Calculated properties

Sn₃ZrS₈ (No. 166); HSE06@PBE; calculated bandgap 1.51 eV
In (No. 139); GGA-PBEsol; calculated bandgap 0.00 eV; vs expt.: band gap = 0 eV (a metal, no gap)
Ge2SSe (R-3m); GW (G0W0 from PBE) (remark: doubtful: the gap is so narrow that the bands may be crossed or inverted); calculated bandgap 0.02 eV; vs expt.: Ge2SSe (alloy, Pnma): band gap = 1.38 eV (polarised absorption and photoreflectance)
TaVCN (P31m), +1.5% uniaxial strain along [11-20]; revTPSS; calculated bandgap 0.00 eV
Zr4AlN3 (P63/mmc); HSE; calculated bandgap 0.00 eV
SnSrO₂ (No. 99); GGA-PBEsol; calculated bandgap 1.20 eV
InVCSn (No. 156), P = 1 GPa; GGA-PBE; calculated bandgap 0.00 eV
Mg₃As₂ (No. 224), lattice parameters set to Mg₃P₂ values; GGA-PBE; calculated bandgap 0.88 eV; vs expt.: unstrained Mg3As2 (cubic, Ia-3): band gap = 2.6 eV
FeMnVTi (No. 99); GGA-PBEsol; calculated bandgap 0.00 eV
BiSb₃Se₂Te₄ (No. 160), (0001) biaxial strain, ε = -3%; PBE+D3(BJ); calculated bandgap 0.00 eV
SnZrHf₂S₈ (No. 10), (001) biaxial strain, ε = +3.6%; GGA-PBE; calculated bandgap 0.00 eV
PtSnS₄ (No. 156); GW (G0W0 from LDA); calculated bandgap 1.25 eV
Na3As-type Na₃Sb, P = 1 GPa; GW (G0W0 from PBE); calculated bandgap 1.07 eV; vs expt.: Na3Sb (hexagonal, Na3As type, P63/mmc): band gap = 1.1 eV (n-type)
Ba₃P₄ (No. 43); HSE06@PBE; calculated bandgap 1.07 eV
AlZnScO₄ (No. 160), (0001) biaxial strain, ε = -3.6%; HSE; calculated bandgap 5.08 eV
AlInCs₂H₆ (No. 225); LDA (VWN); calculated bandgap 0.19 eV